Computed values

* zinc-blende CdTe in F-43m, +1% uniaxial strain along [111]: DFT (PBE) volume 37.0 Å³ per atom; vs lab value: unstrained CdTe (F-43m): volume = 34.01 Å³/atom (diffraction)
* MgKBO3 in P6_3/mmc, No. 194: DFT (PBEsol) volume 11.0 Å³ per atom; vs lab value: MgKBO3 (P213): volume = 13.30 Å³/atom (295 K, diffraction)
* ZrSi2O6 in C222, No. 21, +1.5% biaxial strain in the (001) plane: DFT (PBE) volume 17.6 Å³ per atom
* Sc3Al2N5 in C2/m: PET-OMAD-S (machine-learned potential) volume 10.1 Å³ per atom
* ZnSn2S3 in P-3m1, No. 164: PET-OMAD-S (machine-learned potential) volume 20.7 Å³ per atom
* MgO in Pm-3n: DFT-LDA volume 14.1 Å³ per atom; vs lab value: MgO (Fm-3m): volume = 9.33 Å³/atom (diffraction)
* TiZrSr2O6 in I4/m, No. 87: MACE-MPA-0 (machine-learned potential) volume 13.3 Å³ per atom
* Tl3PBr6 in Fm-3m, No. 225: SevenNet-0 (machine-learned potential) volume 35.9 Å³ per atom
* In2BAl3N6 in Cm: DFT (PBEsol) volume 11.2 Å³ per atom
* wurtzite GaP, -1.5% biaxial strain in the (0001) plane: DFT (PBEsol) volume 19.6 Å³ per atom; vs lab value: unstrained GaP (F-43m): volume = 20.24 Å³/atom (diffraction)
* ordered Ge0.25Si0.75 in P-4m2, No. 115: DFT (PBE) volume 21.2 Å³ per atom
* NiCo4Rh in P3m1, No. 156, +1.5% uniaxial strain along [1-100]: DFT (PBEsol) volume 11.2 Å³ per atom
* NiAs-type CrTe in P63/mmc, -2.4% biaxial strain in the (11-20) plane: SevenNet-l3i5 (machine-learned potential) volume 22.7 Å³ per atom; vs lab value: unstrained CrTe (P63/mmc): volume = 21.31 Å³/atom (diffraction)
* simple cubic As: r²SCAN+rVV10 volume 19.7 Å³ per atom; vs lab value: As (R-3m): volume = 21.30 Å³/atom (4 K, diffraction)
* half-Heusler BiPtLa: MACE-MPA-0 (machine-learned potential) volume 27.9 Å³ per atom
* Sn3SSeTe in Imm2, No. 44: revPBE volume 29.9 Å³ per atom
* ScIn2GaO6 in P-6m2: MACE-MPA-0 (machine-learned potential) volume 12.6 Å³ per atom
* HfZrTaN3 in P21/m: PET-OMat-S (machine-learned potential) volume 11.5 Å³ per atom
* SnGaB2 in R-3m, No. 166, at 7.5 GPa: DFT (PBE) volume 12.9 Å³ per atom
* ZnCdMg2O4 in P3m1, No. 156, +2.4% biaxial strain in the (11-20) plane: DFT (PBE) volume 13.7 Å³ per atom
* ordered ZnS0.8Se0.2 in R3m, No. 160, -2.25% uniaxial strain along [11-20]: DFT (PBE) volume 20.6 Å³ per atom
* Bi6Te5Se in P3m1, -2% biaxial strain in the (0001) plane: PET-OMAD-S+D3(BJ) (machine-learned potential) volume 30.4 Å³ per atom
* CoCu in P63/mmc: DFT (r2SCAN) volume 11.3 Å³ per atom
* B2 AlIr in Pm-3m, No. 221: DFT (PBEsol) volume 13.4 Å³ per atom